Computed values

| formula | space group | system | expt. | functional | remark | result |
|---|---|---|---|---|---|---|
| Fe7Co | Fmmm | Pt on the Co site, sublattice concentration 1/4 | - | PBEsol | doubtful | unit-cell edge length a 4.827 Å; b-axis length 7.077 Å; c 9.660 Å; average distance from the dopant site to its 12 nearest neighbors 2.508 Å; relative change in mean atomic volume 1.889 % |
| ordered Sc0.875Al0.125N | Pmmm | P on the N site (site 1 of 4), sublattice concentration 1/16 | - | r2SCAN | - | unit-cell edge length a 3.191 Å; b-axis length 6.348 Å; c 9.084 Å; average distance from the dopant site to its 6 nearest neighbors 2.412 Å; relative change in mean atomic volume 4.285 % |
| Sc5RuPd4 | P4/mmm | - | - | r2SCAN | - | unit-cell edge length a 3.261 Å; c 16.47 Å |
| LiCu3 | Pm-3m | - | - | r2SCAN | - | unit-cell edge length a 3.593 Å; mass density 7.072 g/cc; mean nearest-neighbour distance 2.541 Å; mean separation ⟨d⟩ between lithium and its 12 closest neighbors 2.541 Å |
| Nb2CSe2 | P-3m1 | - | - | r2SCAN+D3(BJ) | - | unit-cell edge length a 3.317 Å; c 9.030 Å |
| CaCuO2 | Cmmm | - | - | r2SCAN | - | unit-cell edge length a 6.711 Å; b-axis length 9.234 Å; c 3.101 Å |
| TiPt8 | I4/mmm | - | a = 8.312, c = 3.897 Å (diffraction) | r2SCAN | - | unit-cell edge length a 8.354 Å; c 3.909 Å |
| RuAg2O2F4 | C2/m | - | - | rev-vdW-DF2 | doubtful | unit-cell edge length a 9.826 Å; c 5.367 Å |
| ScSbO4 | C2/c | N on the O site (next to 2 Sb and 1 Sc), sublattice concentration 1/16 | - | HSE06 | - | unit-cell edge length a 6.810 Å; b-axis length 10.78 Å; c 4.911 Å; average distance from the dopant site to its 3 nearest neighbors 2.126 Å; relative change in mean atomic volume 1.588 % |
| MnSnSb2O8 | Cmmm | - | - | r2SCAN | not the ground state | unit-cell edge length a 6.580 Å; b-axis length 6.855 Å; c 6.319 Å; mass density 6.352 g/cc; mean nearest-neighbour distance 2.003 Å; minimum nearest-neighbour distance 1.959 Å |
| CuC2N3 | Cmcm | - | a = 3.563, b = 6.111, c = 15.259 Å (293 K, powder X-ray diffraction, on the paper's own axes) | r2SCAN+D3(BJ) | - | unit-cell edge length a 3.392 Å; b-axis length 5.817 Å; c 15.62 Å |
| BaZrSiO5 | C2/c | - | - | HSE06 | - | unit-cell edge length a 7.060 Å; b-axis length 9.402 Å; c 7.567 Å |
| Ag2AlTeSe4 | P1 | Si on the Al site, sublattice concentration 1/4 | - | r2SCAN | - | unit-cell edge length a 6.258 Å; b-axis length 6.554 Å; c 6.586 Å; average distance from the dopant site to its 4 nearest neighbors 2.297 Å; relative change in mean atomic volume 1.117 % |
| Zr2Ti2VC5 | R-3m | P on the C site (next to 3 Ti and 3 Zr), sublattice concentration 1/20 | - | r2SCAN | - | unit-cell edge length a 3.182 Å; c 38.65 Å; average distance from the dopant site to its 6 nearest neighbors 2.399 Å; relative change in mean atomic volume 2.312 % |
| Hf4AlGe7 | C2 | Zn substituting for Al, 1 in 4 | - | r2SCAN | - | unit-cell edge length a 5.334 Å; b-axis length 5.335 Å; c 15.12 Å; average distance from the dopant site to its 12 nearest neighbors 2.951 Å; relative change in mean atomic volume -0.087 % |
| UCuSb | P6_3/mmc | Y on the U site, sublattice concentration 1/12 | - | PBEsol | - | unit-cell edge length a 4.836 Å; c 5.707 Å; average distance from the dopant site to its 14 nearest neighbors 3.127 Å; relative change in mean atomic volume 0.590 % |
| Ba3WO6 | C2/m | - | - | r2SCAN | - | unit-cell edge length a 10.53 Å; b-axis length 6.110 Å; c 6.317 Å |
| Pb5Sn3S4Se4 | Pmm2 | - | - | r2SCAN | doubtful: the cell's symmetry or starting geometry may have kept it from a lower structure | unit-cell edge length a 6.024 Å; b-axis length 6.037 Å; c 12.22 Å |
| In3Ga4P4As3 | R3m | Sn on the P site (next to 4 In), sublattice concentration 1/12 | - | r2SCAN | - | unit-cell edge length a 4.064 Å; c 70.54 Å; average distance from the dopant site to its 4 nearest neighbors 2.710 Å; relative change in mean atomic volume 1.531 % |
| SrCuSb | P6_3/mmc | - | a = 4.52, c = 8.81 Å (single crystal, single-crystal X-ray photographs) | r2SCAN | - | unit-cell edge length a 4.514 Å; c 8.899 Å; mass density 5.773 g/cc; mean nearest-neighbour distance 2.880 Å; minimum nearest-neighbour distance 2.606 Å |
| CdZn2S3 | Imm2 | Ga substituting for Cd, 1 in 5 | - | r2SCAN | - | unit-cell edge length a 3.889 Å; b-axis length 11.81 Å; c 5.562 Å; average distance from the dopant site to its 4 nearest neighbors 2.466 Å; relative change in mean atomic volume -0.202 % |
| Hf3GeO8 | I-42m | In substituting for Hf (8-fold site), 1 in 12 | - | r2SCAN | - | unit-cell edge length a 4.993 Å; c 10.49 Å; average distance from the dopant site to its 8 nearest neighbors 2.263 Å; relative change in mean atomic volume 0.788 % |
| MgCoF5 | C2/c | Sb on the Mg site, sublattice concentration 1/8 | - | r2SCAN | not the ground state | unit-cell edge length a 8.468 Å; b-axis length 6.188 Å; c 7.312 Å; average distance from the dopant site to its 5 nearest neighbors 2.141 Å; relative change in mean atomic volume 2.752 % |
| HgTe | P3221 | Ge substituting for Te, 8.33% Ge | - | r2SCAN | - | unit-cell edge length a 4.613 Å; c 10.18 Å; average distance from the dopant site to its 2 nearest neighbors 2.564 Å; relative change in mean atomic volume -3.379 % |